Within DFT-PBE, monoclinic ordered Ge$_{0.5}$Si$_{0.5}$O$_2$ (space group P2) is found to have a calculated smallest direct gap of 4.274 eV.
monoclinic AgRb$_2$PO$_4$ (space group P2$_1$/m) (pressurized to 6 GPa) was studied in PBE0@PBE, where its calculated smallest direct gap equals 5.157 eV.
A sheet of MoSSe (+3% biaxial strain in its plane) was studied in HSE06@PBE, where its calculated smallest direct gap equals 1.632 eV.
monoclinic MoHfGaAlO$_8$ (space group Cm) (+2.4% biaxial strain parallel to (010), zero out-of-plane strain) was studied in DFT-r2SCAN, where its calculated smallest direct gap equals 2.131 eV.
vacancy-ordered double perovskite cesium hexaiodoplatinate(IV) (+2.4% biaxial strain parallel to (001)) was studied in HSE06@PBE, where its calculated smallest direct gap equals 1.311 eV. In experiments on unstrained Cs2PtI6 (Fm-3m), the optical gap is 1.3 eV (powder, UV-vis-NIR with integrating sphere).
KYF4 (space group R-3m) (+3% shear strain between [0001] and [1-100]) was studied in HSE06@PBE, where its calculated smallest direct gap equals 9.234 eV.
Within HSE06@PBE, hexagonal ZrSiC$_2$ (space group P6$_3$mc) is found to have a calculated smallest direct gap of 1.308 eV.
orthorhombic lead(II) titanate (space group Amm2) was studied in GW (G₀W₀@PBE), where its calculated smallest direct gap equals 4.328 eV.